DFT results

SnO2 (P4_2/nmc) by r2SCAN → calculated smallest direct gap 1.831 eV; vs expt.: SnO2 (P42/mnm): band gap 3.6 eV (300 K, optical)
fcc Mo by PET-OMAD-S (machine-learned potential) → volume 15.5 Å³/atom; vs expt.: Mo (Im-3m): volume 15.59 Å³/atom (diffraction)
TiSi2O6 (C222), at p = 2 GPa by MACE-MPA-0 (machine-learned potential) (remark: without LO-TO splitting) → highest zone-center phonon frequency 1121 cm-1
Li5ClBr4 (I4/mmm) by HSE06 → calculated band gap 6.30 eV
TaTiIr2 (P4/mmm) by r2SCAN (remark: doubtful) → mean Fermi velocity 4.482 10⁵ m/s
Zr4C3N (R-3m), (0001)-plane biaxial strain: -2.25%, cell clamped out of plane by WC → density of states within about 0.2 eV of the Fermi level 0.180 states/eV per atom
HoNiSb (F-43m) by PBE → density of states within about 0.2 eV of the Fermi level 5.766 states/eV per atom, mean Fermi velocity 0.275 10⁵ m/s, spin polarisation near the Fermi level -97.28 %, largest spin moment on one atom 3.707 μB
Al4P3As (Cm) by PBEsol → formation energy -0.54 eV/atom